GaBN2 (space group P-6m2, No. 187) | r2SCAN+D4 (remark: doubtful) | hole conductivity effective mass (directional harmonic mean) 0.508 mₑ
D024 ZrPd3 (space group P6_3/mmc, No. 194) | GGA-PBEsol | average volume per atom 16 Å³/atom [expt.: volume 15.74 Å³/atom (diffraction)]
Mg2CdSn3O6 (magnesium cadmium tin oxide) (space group Cm, No. 8), +2.25% shear deformation between [100] and [010] | MGGAC | conduction-band effective mass 0.30 mₑ
Zr2Ti5C3N4 (space group R3m, No. 160), (0001) biaxial strain, ε = +2.4% | r²SCAN | calculated band gap 0.0 eV